First-principles data

With Boltzmann equation in the hybrid HSE06, we obtain for MnTiO3 (space group #161) (temperature: 300) a phonon ⟨Γ/ω⟩ at 300 K (HSE06, BTE) of 2.60 % and a κC/(κP + κC) at 300 K (phonon BTE, HSE06) of 9.00 %.
Experimentally, SiN2 (Pa-3) has a bulk modulus of 354 GPa. With r2SCAN, we obtain for pyrite-type SiN2 an incompressibility of 351 GPa.
Calculations on MoSi2-type OsAl2 with HSE06+D3 yield a calculated Eg of 1.00 eV.
Calculations on a (001)-oriented Pd2GaTe surface (space group #59) with r2SCAN yield a surface energy of 0.42 J/m^2.
Calculations on NiRuF6 (space group #148) with r2SCAN+U+rVV10 yield a shear modulus G of 33 GPa and a Young's modulus E of 82 GPa.
With Boltzmann equation in r2SCAN, with Ga's mass set to 27, we obtain for Mg2GaCr3S8 (space group #166) (temperature: 300, mass of: Ga, mass: 27.0) (remark: without scattering by spins) a κl,b (300 K, BTE, r2SCAN, mass substitution on one element) of 15.21 W/(m·K) and a phonon thermal conductivity in the c direction at 300 K from the BTE with r2SCAN force constants and one element assigned a different mass of 12.88 W/(m·K).
With r2SCAN, we obtain for a (12-32)-oriented Ca3Al2O6 surface (space group #148) a surface energy of 1.42 J/m^2.
With r2SCAN, we obtain for CaPt (space group #221) an average volume per atom of 20.7 Å3/atom.